DFT (PBEsol) run on marcasite FeS2 in Pnnm, at 10 GPa finished: me* = 1.43 m_0
SCAN run on BaSe3 in P-421m finished: me* = 0.44 m_0
DFT (PBE) run on zinc-blende CdSe in F-43m, No. 216, ε_biax = -1% in the (001) plane finished: me* = 0.06 m_0 [observed: CdSe (F-43m): electron mass 0.119 m_e (film, doped, 10.5 nm, 4.2 K, cyclotron resonance)]
DFT (PBE) run on CdTe, +2.4% biaxial strain parallel to (001), zero out-of-plane strain finished: me* = 0.04 m_0 [observed: unstrained CdTe (zincblende, F-43m): electron mass 0.11 m_e (300 K)]
PBE+D3 run on InP finished: me* = 0.05 m_0 [observed: electron mass 0.077 m_e (conductivity)]
GLLB-SC run on ordered CdS0.5Se0.5 in P-4m2, No. 115, +2% [001] uniaxial strain finished: me* = 0.13 m_0
DFT (PBEsol) run on ordered ZnTe0.75Se0.25 in P-43m, No. 215 finished: me* = 0.09 m_0
PBEsol+SOC run on antifluorite Na2Se in Fm-3m, at 1 GPa finished: me* = 0.23 m_0
DFT (PBEsol) run on Tl2CdCl4 in I4/mmm, No. 139, in the Cs2CdCl4 lattice finished: me* = 0.41 m_0
DFT (PBE) run on Ca2ZnP2 in I4/mmm, No. 139 (remark: doubtful) finished: me* = 0.77 m_0
DFT (PBEsol) run on antifluorite Li2Se, ε_biax = +1.5% in the (001) plane finished: me* = 0.38 m_0
DFT (PBE) run on In2AlPAs2 in I-4m2 finished: me* = 0.03 m_0
GLLB-SC run on wurtzite AlP in P6_3mc, No. 186 finished: me* = 0.33 m_0
DFT (LDA) run on HfSiC2 in P3m1, No. 156, +3% axial strain along [1-100] at fixed cross-section finished: me* = 0.35 m_0
WC run on Ga2AlPAs2 in I-4m2 finished: me* = 0.08 m_0
DFT (PBEsol) run on CaSnN2 in R-3m, No. 166 (remark: doubtful: the gap is so narrow that the bands may be inverted) finished: me* = 0.22 m_0
PBE+D3(BJ) run on 2H-SnS2, +1% biaxial strain parallel to (0001), zero out-of-plane strain finished: me* = 0.40 m_0
DFT (PBE) run on zinc-blende BP in F-43m, No. 216, at 5 GPa finished: me* = 0.31 m_0 [observed: BP (zincblende, F-43m) at ambient pressure: electron mass 0.67 m_e (300 K)]
DFT (LDA) run on 3C-SiC in F-43m, No. 216, +1.6% [110] uniaxial strain (remark: doubtful: differences from other cells or methods may come from unequal k-meshes, smearings or other settings) finished: me* = 0.30 m_0 [observed: unstrained SiC (zincblende, F-43m): electron mass 0.31 m_e]
DFT (PBEsol) run on ordered Mg0.5Zn0.5O in P4/mmm, No. 123, +1.5% shear deformation between [001] and [100] finished: me* = 0.24 m_0
DFT (PBE) run on InAl2SbAs2 in I-4m2, No. 119 finished: me* = 0.05 m_0
DFT (LDA) run on cubic BAs in F-43m, +2.4% biaxial strain in the (001) plane, other dimensions held finished: me* = 0.31 m_0
DFT (PBE) run on antifluorite Na2Te, -2.4% biaxial strain parallel to (001), zero out-of-plane strain finished: me* = 0.22 m_0
DFT (PBE) run on ordered Sc0.5In0.5N in R-3m, No. 166 finished: me* = 0.72 m_0